Computed values

LaLuO<sub>6</sub>Y<sub>2</sub> [Pm] was studied in hybrid DFT (HSE06), where its calculated smallest direct gap equals 5.520 eV. Within DFT (r2SCAN), orthorhombic Ba2SiO4 [Pnma] is found to have a calculated band gap of 5.40 eV. Co<sub>2</sub>Si<sub>2</sub>TaTi [Amm2] (-3.6% biaxial strain in the (010) plane) was studied in DFT (r2SCAN), where its calculated band gap equals 0.00 eV. CaCuP [P63/mmc] was studied in DFT (r2SCAN), where its density equals 4.054 g/cm³, its mean distance to the nearest neighbour equals 2.560 Å, its lattice constant a equals 4.014 Å, its lattice constant c equals 7.901 Å and its mean distance from the Ca site to its 6 nearest neighbours equals 3.045 Å. When CaCuP (P63/mmc) is measured, a = 4.055 Å (X-ray diffraction). Within optB88-vdW, Br<sub>3</sub>Te [Cm] (at 0.5 GPa) is found to have a lowest optical phonon at the zone centre (negative if imaginary) of 34.18 cm⁻¹. Within DFT (PBEsol), V4InC2As [P-6m2] is found to have an elastic constant C33 of 318.4 GPa, an elastic constant C44 of 140.9 GPa, a Poisson's ratio (Hill average) of 0.240, a longitudinal speed of sound in a polycrystal of 7.011 km/s, a transverse speed of sound in a polycrystal of 4.102 km/s and an elastic Debye temperature of 587.6 K. Cl<sub>4</sub>Cs<sub>2</sub>F<sub>2</sub>Mn [I4/mmm] was studied in rMS-RPBEl, where its mean electron effective mass equals 2.46 m_e. B<sub>2</sub>CLaRh<sub>2</sub> [I4/mmm] was studied in hybrid DFT (HSE06), where its density of states within about 0.2 eV of the Fermi level equals 0.242 states/eV per atom. Within hybrid DFT (HSE06), NbAu2Zn3 [P4/mmm] is found to have a formation energy of -0.18 eV/atom. Cd2Hg2ZnS5 [R3m] (+0.75% biaxial strain in the (0001) plane) was studied in PET-OMAD-S (machine-learned potential) (remark: without LO-TO splitting), where its highest zone-center phonon frequency equals 316 cm-1. Within DFT (r2SCAN), PdTa [P4/nmm] (+1.6% uniaxial strain along [100]) is found to have a lattice constant c of 6.045 Å, a density of 14.52 g/cm³, a mean distance to the nearest neighbour of 2.698 Å, a shortest distance from Ta to its first shell of neighbours of 2.698 Å, a longest distance from Ta to its first shell of neighbours of 3.340 Å and a mean transverse strain of -0.667 %. Within DFT (LDA), Cl<sub>4</sub>Zr [I-42m] (at 4 GPa) is found to have a calculated band gap of 3.55 eV.